Crystal & Symmetry & Theory & Result & experiment \\
\hline
PaRu₂Au & P4/mmm, no. 123 & DFT-r2SCAN & Re(ε) at 633 nm 6.8; imaginary part of the dielectric constant at a wavelength of 633 nm 21 & - \\
YMg₂Ni & Cmcm, no. 63 & DFT-r2SCAN & Drude plasma frequency 3.42 eV; root-mean-square Fermi velocity 3.93 ×10⁵ m/s; bulk resistivity × electron mean free path 18.4 ×10⁻¹⁶ Ω m²; min. plasma freq. 2.66 eV; maximum plasma frequency 4.20 eV; ρλ along the most favorable axis 13.0 ×10⁻¹⁶ Ω m² & - \\
KAuCO₃ & Ibca, no. 73 & DFT-HSE06 & computed energy gap 3.20 eV & - \\
Y₂Pd₃Ga₄ & Cmce, no. 64 & DFT-r2SCAN & electronic density of states at the Fermi level N(E_F) 0.48 per eV per atom & - \\
ScP & P6₃/mmc, no. 194 & DFT-r2SCAN & average volume per atom 19.1 Å^3/atom & ScP (Fm-3m): volume 18.74 Å³/atom (diffraction) \\
KLu₂CuS₄ & Cmcm, no. 63 & DFT-r2SCAN & a-axis hole effective mass 0.40 m_e; m_h* along c 1.4 m_e; hole effective mass along b 4.3 m_e & - \\
C₁₂H₃₂O₂₂Yb₂ & P1̄, no. 2 & r²SCAN+rVV10 & C 2p PDOS per atom integrated over occupied states 2.5; centre of gravity of the occupied C 2p states with respect to the top of the valence band -4.74 eV; O 2p PDOS per atom integrated over occupied states 4.8; centre of gravity of the occupied O 2p states with respect to the top of the valence band -3.17 eV & - \\
GdNi2Sn2 & P4/nmm & DFT-r2SCAN & Gd-site μ_spin magnitude (incl. SOC) 7.10 μB & - \\
YFe₂Co₂B & Cmm2, no. 35 & DFT-r2SCAN & Y 4d PDOS per atom integrated over occupied states 2.3; band center ε_4d − E_F of occupied Y states -2.63 eV; Fe 3d PDOS per atom integrated over occupied states 6.7; band center ε_3d − E_F of occupied Fe states -2.71 eV; Co 3d PDOS per atom integrated over occupied states 7.8; band center ε_3d − E_F of occupied Co states -2.48 eV & - \\
Ca₅MnO₆ & C2/m, no. 12 & r²SCAN+U & formation energy relative to the convex hull 15 meV per atom; calculated density 3.66 g/cm³ & - \\
BaMg2(PO4)2 & P-3 & r²SCAN+SOC & band gap E_g including spin-orbit coupling (r2SCAN) 5.49 eV & - \\
Sc₂Hf₂Ir₃ & R3̄m, no. 166 & DFT-r2SCAN & shear elastic modulus 72.9 GPa; Young's modulus E 190 GPa; transverse contraction ratio 0.30; calculated density 12.8 g/cm³; bulk modulus under hydrostatic loading 159 GPa; A^U 0.46 & - \\